DFT results

We ran r2SCAN on the Y-Sc-Ni compound Y2Sc3Ni3 [Cmcm] (remark: the magnetic order is undecided) and found that its maximum local magnetic moment is 0.11 Bohr magnetons, its magnetic polarization J is 0.01 T and its abs(P(E_F)) is 7 %. When the Cs-Au-Sn compound Cs2Au2Sn [I4/mmm] is calculated with r2SCAN, the total magnetic moment per atom is 0.00 Bohr magnetons per atom. We ran r2SCAN+rVV10 on the (01-14) facet of LiYZn2S4 (lithium yttrium zinc sulfide) [P-3m1] and found that its surface formation energy is 0.62 J/m^2. When MnPd4Ag [P4/mmm] is calculated with r2SCAN, the D_calc is 10.68 g/cc, the decomposition energy ΔE_d (compound minus competing phases) is 9 meV atom⁻¹, the cohesive energy of the solid is 4.01 eV atom⁻¹ and the Fermi-level density of states is 0.63 per eV per atom. When KMgP (potassium magnesium phosphide) [P4/nmm] is calculated with diffusion Monte Carlo on cohesion (with LDA's fixed nodes), the DMC cohesive energy is 2.75 eV atom⁻¹. When LaAg2InO4 (lanthanum silver indium oxide) [P-1] (spin polarisation off) is calculated with r2SCAN, the mean atomic volume is 15.6 Å³/atom. We ran r2SCAN on ScMo2Re2C4 [P-3m1] and found that its mean atomic volume is 11.0 Å³/atom. We ran r2SCAN on CoIr2S4 (cobalt iridium sulfide) [Fd-3m] and found that its maximum local magnetic moment is 2.19 Bohr magnetons, its magnetic polarization J is 0.00 T and its E(lowest non-FM order) − E(FM) is -69 meV per magnetic atom. We ran HSE06 on Lu2Sc7N9 (lutetium scandium nitride) [R-3] and found that its theoretical band gap E_g is 0.87 eV. When Cu2WS7 (copper tungsten sulfide) [P21] is calculated with r2SCAN+D4, the mean atomic volume is 23.4 Å³/atom. When Co2Pd4P (cobalt palladium phosphide) [P4/mmm] is calculated with r2SCAN, the D_calc is 9.63 g/cc, the decomposition energy ΔE_d (compound minus competing phases) is 99 meV atom⁻¹, the cohesive energy of the solid is 4.38 eV atom⁻¹ and the Fermi-level density of states is 0.39 per eV per atom. We ran r2SCAN+rVV10 on PdTiS2 (palladium titanium sulfide) [P-1] and found that its theoretical band gap E_g is 0.00 eV. We ran r2SCAN+rVV10 on SrI2 (strontium iodide) [Pbca] and found that its mean atomic volume is 41.2 Å³/atom. In the lab, it shows a volume of 41.18 Å³/atom (diffraction). We ran r2SCAN on Sc3Fe2 [P4132] and found that its shear elastic modulus is 19 GPa and its tensile modulus is 53 GPa. When MnB (manganese boride) [Cmcm] is calculated with r2SCAN, the bulk modulus B_0 is 252 GPa. We ran r2SCAN on the (001) facet of Cs14(Te3)(PO4)4 [P1] and found that its surface formation energy is 0.19 J/m^2. When YFeCoB2 (yttrium iron cobalt boride) [I-4m2] is calculated with r2SCAN, the bulk modulus B_0 is 148 GPa. When NbSbSe4 [Cmc21] is calculated with r2SCAN+rVV10, the total magnetic moment per atom is 0.00 Bohr magnetons per atom. When SrSn2O5 (strontium tin oxide) [Pnma] is calculated with r2SCAN+rVV10, the total magnetic moment per atom is 0.00 Bohr magnetons per atom. When SrMn2As2 [P-3m1] is calculated with HSE06 fit to orders, Monte Carlo (remark: classical, and 356 K with the quantum factor), the Néel temperature T_N from a fit to HSE06 energies of magnetic orderings is 254 K. As measured, it has a Néel temperature of 120 K (by heat capacity, on a single crystal). We ran r2SCAN on Y2BeO4 [P21/c] and found that its formation energy is -3.55 eV atom⁻¹. When ScAl3O6 (scandium aluminum oxide) [Pna21] is calculated with r2SCAN, the mean atomic volume is 9.8 Å³/atom. We ran r2SCAN+U on Fe3GaO4F4 [P21/m] and found that its maximum local magnetic moment is 3.92 Bohr magnetons, its magnetic polarization J is 0.45 T and its E(lowest non-FM order) − E(FM) is -141 meV per magnetic atom. When Mn3CuAl2Ge2 [P-4m2] is calculated with r2SCAN, the total magnetic moment per atom is 0.43 Bohr magnetons per atom.